First-principles data

Formula & Space group & Case & Theory & Calculated E_g [eV] & expt. \\
\hline
Zr6CoIn2 & P-62m & - & DFT (LDA) & 0.00 & - \\
cubic SrHfF6 & Fm-3m & - & SCAN+rVV10 & 7.89 & - \\
tetragonal ordered In0.5Al0.5P0.5Sb0.5 & P-4m2 & - & hybrid DFT (HSE06) & 0.87 & - \\
orthorhombic RuAl7 & Cmmm & - & BEEF-vdW & 0.00 & - \\
trigonal HfPt2O6 & P-31m & - & r2SCANh & 2.90 & - \\
CsCl-type RuSi & Pm-3m & -3.6% uniaxial strain along [111] & hybrid DFT (HSE06) & 0.00 & unstrained RuSi (P213): band gap = 0.31 eV (activated resistivity) \\
tetragonal Mo7Ir & I4/mmm & - & DFT-PBEsol & 0.00 & - \\
tetragonal Mg2LaPt2 & I4/mmm & - & HSE03 & 0.00 & - \\
rhombohedral BaB2HfO6 & R-3 & - & M05-2X & 9.76 & - \\
PdGeSe4 & P2/m & - & DFT (LDA) & 0.00 & - \\
CsMgSbCl6 & P312 & - & DFT (r2SCAN) & 3.78 & - \\
triclinic Ag4S3O3 & P1 & +1% biaxial strain in the (100) plane & hybrid DFT (HSE06) & 0.83 & - \\